Simulation summary

In2ZnN (Cmcm) by BEEF-vdW (remark: doubtful: it includes the strain energy of another functional's geometry) -> heat of formation 0.35 eV/atom
Sr$_{2}$CrTaO$_{6}$ (I4/m, tetragonal) by evGW0@r²SCAN (remark: not the ground state) -> optical transition energy (median) 9.539 eV
W$_{2}$RuCo$_{3}$ (R$\bar{3}$m, rhombohedral), at the lattice parameters of Nb$_{2}$RuCo$_{3}$ by PBEsol+DMFT -> largest screened d-shell local moment in the paramagnetic phase 0.422 μB, instantaneous d-shell moment (maximum over sites) 1.540 μB, quasiparticle mass enhancement 1/Z 1.454
U$_{2}$CoS$_{5}$ (C2/c, monoclinic), (001) in-plane biaxial strain of +4.5%, no out-of-plane cell relaxation by DFT-r2SCAN -> magnetization M 0.62 μB/atom
NiZrO$_{3}$ (R$\bar{3}$, rhombohedral) by MACE-MPA-0 (machine-learned potential) (remark: without LO-TO splitting) -> highest phonon wavenumber at q = 0 (without LO–TO splitting) 623 cm^-1
ordered MgCu$_{2}$Si$_{0.5}$Ge$_{0.5}$S$_{3}$Se (Cm, monoclinic), 20 GPa by DFT-PBEsol -> electron effective mass m* 0.59 m0
carbon dioxide (P4$_{2}$/mnm, tetragonal), 1 GPa by HSE06+D3 -> atomic volume 13.7 Å³ per atom; vs experimental value: CO2 (Pa-3) at ambient pressure: volume 14.82 Å³/atom (150 K, diffraction)
iron disilicide (Cmce, orthorhombic) by r²SCAN+rVV10 -> calculated band gap 0.97 eV; vs experimental value: band gap 0.87 eV (direct, optical absorption)
ZnPtBi$_{2}$O$_{8}$ (P2/m, monoclinic) by DFT-r2SCAN (remark: doubtful: the average over energy may be far from the value at the Fermi level itself, and can even change the other way) -> density of states within about 0.4 eV of the Fermi energy 0.239 states/eV per atom
KIn2TiCl6 (R3), -3% uniaxial strain along [1-100] by DFT-PBEsol -> atomic volume 28.8 Å³ per atom
sodium gallate (P6$_{3}$/mmc, hexagonal) by PBEsol+D3(BJ) -> calculated min. direct gap 1.511 eV
Sr4In3AuN4 (I4mm, no. 107), (001)-plane biaxial strain: -0.75% by MACE-MPA-0 (machine-learned potential) -> atomic volume 20.4 Å³ per atom
La2GaAl2Pb (P-6m2), on the lattice of La2GaAl2Ge by HSEsol -> density of states within about 0.2 eV of the Fermi energy 0.339 states/eV per atom
ordered Sn$_{1.5}$Ge$_{1.5}$Cl$_{8}$ (P1, triclinic), +4.5% uniaxial deformation along [100], cell otherwise fixed by DFT (LDA) -> hole effective mass (harmonic mean over directions) 1.287 m0
MgMoF$_{6}$ (P$\bar{3}$1c, trigonal) by DFT-r2SCAN -> maximum local spin moment 1.289 μB
orthorhombic perovskite calcium zirconate by DFT-PBEsol -> heat of formation -3.41 eV/atom; vs experimental value: formation enthalpy -1766.9 kJ/mol (298 K)
ordered Hf$_{0.75}$Zr$_{0.25}$Sb$_{0.5}$As$_{0.5}$ (P$\bar{3}$m1, trigonal), biaxially strained by -1.5% in the (10$\bar{1}$0) plane by PET-OMAD-S (machine-learned potential) -> strain energy per atom 4.869 meV/atom, mean biaxial stress (tension positive) -2.455 GPa
Hf$_{3}$SSe$_{5}$ (P31m, trigonal) by rev-vdW-DF2 -> hole effective mass (harmonic mean over directions) 0.304 m0, shear modulus (VRH average) 24.94 GPa, VRH-averaged elastic modulus E 60.30 GPa, elastic constant C$_{11}$ 120.9 GPa, elastic constant C$_{12}$ 23.69 GPa
CaCd2P2 (P-3m1), -1% biaxial strain in the (0001) plane by DFT (LDA) -> strain energy per atom 2.196 meV/atom, mean biaxial stress (tension positive) -1.671 GPa
Ba2HfSe4 (P21/m) by DFT-HSE06 -> length of lattice vector a 7.468 Å, cell length b 7.301 Å, cell parameter along the c axis 9.165 Å, ρ$_{calc}$ 5.391 g/cm³, average nearest-neighbour interatomic distance 2.712 Å, β angle of the conventional unit cell 108.6 °
ZnMoCl$_{6}$ (R$\bar{3}$, rhombohedral) by N12 -> density of states within about 0.2 eV of the Fermi energy 0.597 states/eV per atom, spin polarisation in the vicinity of the Fermi level 100 %, maximum local spin moment 1.611 μB
ordered In$_{0.1}$Ga$_{0.1}$Al$_{0.8}$As$_{0.4}$P$_{0.6}$ (Pm, monoclinic), biaxially strained by +1.5% in the (001) plane by WC (remark: doubtful) -> electron effective mass m* 0.33 m0
Ni$_{5}$Mn$_{2}$Sb (I4/mmm, tetragonal) by SevenNet-0 (machine-learned potential) (remark: doubtful: it relaxed to a cell whose proportions differ from the given one's by over 8%; without LO-TO splitting) -> highest phonon wavenumber at q = 0 (without LO–TO splitting) 252 cm^-1
UCu$_{2}$P$_{2}$O$_{10}$ (C2/m, monoclinic), (010) in-plane biaxial strain of +3%, no out-of-plane cell relaxation by DFT-PBEsol -> maximum local spin moment 0.598 μB, strain energy per atom 13.17 meV/atom, mean biaxial stress (tension positive) 5.027 GPa
BaFCl (P4/nmm, tetragonal) by PET-OMAD-S+D3(BJ) (machine-learned potential) -> atomic volume 21.9 Å³ per atom; vs experimental value: volume 23.25 Å³/atom (diffraction)
Ti$_{2}$Cu$_{3}$ (I4/mmm, tetragonal) by v2-sregTM -> magnetization M 0.22 μB/atom
Na2TeF6 (P-31c) by DFT (LDA) -> heat of formation -2.58 eV/atom
In2CN2O2 (P-3m1) by SevenNet-l3i5 (machine-learned potential) -> elastic constant C$_{44}$ 18.63 GPa, Poisson's ratio (Hill) 0.432, polycrystalline longitudinal sound velocity 4.840 km/s, speed of sound (shear waves, polycrystal) 1.671 km/s, Debye temperature from elastic wave velocities 240.3 K
Zr$_{2}$TiCo$_{3}$Cu$_{6}$ (Cmmm, orthorhombic) by r²SCAN+rVV10 -> density of states within about 0.4 eV of the Fermi energy 0.374 states/eV per atom
Mg$_{2}$AgAlTe$_{4}$ (I$\bar{4}$2m, tetragonal), biaxially strained by -0.5% in the (100) plane by vdW-DF-cx -> calculated band gap 1.87 eV
Cs$_{2}$RbFeF$_{6}$ (I4/m, tetragonal), ↑↓↑↓ spin stacking of (001) planes by DFT-HSE06 -> magnetization M 0.00 μB/atom
plutonium(III) oxysulfide (P$\bar{3}$m1, trigonal), +2.4% uniaxial strain parallel to [0001] by DFT-PBEsol -> length of lattice vector a 3.787 Å, cell parameter along the c axis 6.699 Å, ρ$_{calc}$ 11.02 g/cm³, average nearest-neighbour interatomic distance 2.398 Å, shortest S nearest-neighbour distance 2.859 Å, largest S–ligand distance in the first coordination shell 2.859 Å; vs experimental value: unstrained Pu2O2S (Ce2O3 type, P-3m1): a = 3.926, c = 6.769 Å; unstrained Pu2O2S (P-3m1): density 9.95 g/cm³ (X-ray)